DFT results

With PBEsol0, we obtain for Cs4STe in R-3m a volume of 49.7 Å³/atom. With LDA, we obtain for trigonal CsI3Tl2 in P-3m1 a volume of 41.9 Å³/atom. Calculations on K2ScSbTe3S in Pm (+2.4% uniaxial strain along [001]) with PBEsol yield a volume of 31.3 Å³/atom. Calculations on FePd in Fddd with PBEsol yield a volume of 13.2 Å³/atom. Calculations on tetragonal CuGe2IrSr in I-4m2 with r²SCAN yield a volume of 18.9 Å³/atom. Calculations on orthorhombic BaN3Re in Cmcm with MS-PBEl yield a volume of 16.6 Å³/atom. Calculations on Ru5Ni in P4/mmm with r²SCAN yield a volume of 13.1 Å³/atom. Calculations on cubic Cu5Sn in F-43m with MS-B86bl yield a volume of 13.3 Å³/atom. Calculations on Ba2HgS2Br2 in C2/m with HISS+SOC yield a volume of 38.7 Å³/atom. With PBEsol, we obtain for orthorhombic AlB2InP4 in Pmm2 (7.5 GPa) a volume of 15.6 Å³/atom. Calculations on tetragonal AlGa2Sb3 in I-4m2 with PET-OMat-S (machine-learned potential) yield a volume of 30.1 Å³/atom. Calculations on tetragonal B2Ta in I41/amd with r²SCAN yield a volume of 9.1 Å³/atom. When B2Ta (P6/mmm) is measured, the volume is 8.90 Å³/atom (diffraction). Calculations on monoclinic Ba2O5Sc2 in C2/m with r2SCAN+D3(BJ) yield a volume of 16.3 Å³/atom. With optB88-vdW, we obtain for monoclinic ILuMoO4 in C2/m a volume of 19.1 Å³/atom. Calculations on orthorhombic Pb3Se2Te2Zn in Amm2 with HISS yield a volume of 31.1 Å³/atom. Calculations on tetragonal AuLiO2Te2Y2 in P-4m2 (uniaxial [100] strain of +2.4%) with r²SCAN yield a volume of 20.0 Å³/atom. Calculations on rhombohedral AlGa3P2Sb2 in R3m (uniaxial [11-20] strain of -1.2%) with CAM-B3LYP+SOC yield a volume of 24.3 Å³/atom. Calculations on trigonal Nb5S6Ta in P-31m with PBEsol yield a volume of 15.1 Å³/atom. With r²SCAN, we obtain for orthorhombic SSe2Sn4Te in Cmmm a volume of 27.6 Å³/atom. With vdW-DF2, we obtain for Ca2In2S5 in P-3m1 (+1.6% biaxial strain in the (0001) plane) a volume of 27.8 Å³/atom. Calculations on MgGeP2 in P-4m2 with PBEsol yield a volume of 21.8 Å³/atom. With MS-PBEl, we obtain for tetragonal InIr2Pb in P4/mmm a volume of 17.7 Å³/atom. With r²SCAN, we obtain for hexagonal InO3PSr3 in P63/mmc a volume of 24.4 Å³/atom. With PET-OMat-S (machine-learned potential), we obtain for rhombohedral As3B4GaSb2 in R3m a volume of 17.9 Å³/atom.